Computed values

triclinic rubrene (C42H28) by PBEsol+D3(BJ) (remark: doubtful: it includes the strain energy of another functional's geometry) -> formation energy per atom 0.05 eV atom⁻¹
Ru8Ga (I4/mmm) by r2SCAN meta-GGA -> formation energy per atom 0.03 eV atom⁻¹
AlSc2YN4 (#12) by DFT (PBEsol) (remark: doubtful: the gap is so narrow that the bands may be inverted) -> harmonic mean of the directional hole effective masses 0.399 m_e
PS3F (Pc), +2.4% biaxial strain in the (100) plane by r2SCAN+D3(BJ) -> harmonic mean of the directional hole effective masses 1.240 m_e, E_strain 1.427 meV atom⁻¹, half-trace of the in-plane stress tensor (compression negative) 0.551 GPa
C6H6S6 (P21/c) by r2SCAN+D3(BJ) -> volume 13.3 A^3/atom; vs measured: volume = 13.81 Å³/atom (293 K, diffraction)
Hf2FeSi2 (#127) by r2SCAN meta-GGA -> electronic DOS in a window of about ±0.2 eV centered on the Fermi energy 0.620 states/eV per atom
Al4CaBaO8 (#6), -0.75% biaxial strain parallel to (100) by HSE06 hybrid DFT -> volume 11.1 A^3/atom
Al6Ni2CaSr (#38) by PET-OMat-S (machine-learned potential) (remark: without LO-TO splitting) -> ω_max(Γ) 317 cm-1
Zr4C2SbS (P-6m2) by SevenNet-l3i5 (machine-learned potential) -> compression modulus 147 GPa
HgCd2O3 (#12) by r2SCAN meta-GGA -> average distance from the Cd site to its 6 nearest neighbors 2.373 angstrom
AlB2-type HfB2 (P6/mmm), +2% uniaxial strain along [0001] by AM05 -> lowest zone-centre optic mode frequency (negative when imaginary) 445.3 cm-1
FePtF6 (P-31c), spins ferromagnetic by mBEEF -> electronic DOS in a window of about ±0.4 eV centered on the Fermi energy 0.351 states/eV per atom, near-E_F spin polarization -98.26 %, largest on-site spin moment 4.047 Bohr magnetons
Cu2Au9Fe (#123) by DFT (PBEsol) -> electronic DOS in a window of about ±0.4 eV centered on the Fermi energy 0.563 states/eV per atom, near-E_F spin polarization -54.49 %, largest on-site spin moment 3.059 Bohr magnetons
RhLaH6 (#166) by vdW-DF3-opt1 -> formation energy per atom -0.53 eV atom⁻¹
ZnMn3Ge2 (#191), constrained to the Mn3SnGe2 lattice by WC -> net magnetization 1.10 μB per atom
Sn2Ca3O7 (#139) by PET-MAD-S 1.6 (machine-learned potential) -> volume 13.4 A^3/atom
WCrPb2O6 (#225), ε_[110] = +0.8%, uniaxial by r2SCAN meta-GGA -> volume 12.4 A^3/atom
Cs2YScSe4 (P-3m1), +2.4% biaxial strain in the (11-20) plane by r2SCAN meta-GGA -> volume 32.0 A^3/atom
CuAlTe2 (I-42d), -1.6% uniaxial strain along [100] by r2SCAN meta-GGA -> volume 27.3 A^3/atom
TaCoGe (P4222) by HSE06 hybrid DFT -> theoretical band-gap energy 0.00 eV
Cr2C (Fddd), -4.5% biaxial strain in the (001) plane by DFT (PBEsol) -> volume 8.2 A^3/atom
Al2CuPt2CoMo2 (#115), constrained to the Ti2CoPt2CuAl2 lattice by DFT (PBEsol) -> electronic DOS in a window of about ±0.2 eV centered on the Fermi energy 1.121 states/eV per atom, near-E_F spin polarization -12.84 %, largest on-site spin moment 0.980 Bohr magnetons
VAs (I41md) by WC (remark: doubtful: it includes the strain energy of another functional's geometry) -> formation energy per atom -0.49 eV atom⁻¹
CdHf3C2 (#194), +1.6% biaxial strain parallel to (11-20) by PET-OMAD-S (machine-learned potential) -> E_strain 6.484 meV atom⁻¹, half-trace of the in-plane stress tensor (compression negative) 4.041 GPa
TiCaCl5 (#15) by DFT-LDA (remark: doubtful: it includes the strain energy of another functional's geometry) -> formation energy per atom -2.05 eV atom⁻¹
TaSnTiS6 (#146) by r2SCAN+D3(BJ) -> formation energy per atom -1.10 eV atom⁻¹
Fe4MoTa (#164), +2.4% biaxial strain parallel to (0001) by r2SCAN meta-GGA -> net magnetization 1.44 μB per atom
Ti2Pd5Cu (I4/mmm), on the lattice of Mn2Pd5Cu by r2SCAN meta-GGA -> theoretical band-gap energy 0.00 eV
Ruddlesden-Popper barium orthostannate (#139), ε_[110] = +2%, uniaxial by PET-OMAD-S (machine-learned potential) -> E_strain 2.870 meV atom⁻¹, applied uniaxial stress (σ > 0 for tension) 2.776 GPa
VS3 (#63) by vdW-DF-C09 (remark: not the ground state; doubtful: a missing or small moment may come from starting with too little spin, or none) -> electronic DOS in a window of about ±0.2 eV centered on the Fermi energy 0.545 states/eV per atom
TaVSi2 (R-3m) by PET-MAD-S 1.6 (machine-learned potential) (remark: without LO-TO splitting) -> ω_max(Γ) 400 cm-1
mercury(II) chloride (#166) by optB88-vdW -> volume 26.4 A^3/atom; vs measured: HgCl2 (Pnma): volume = 27.37 Å³/atom (diffraction)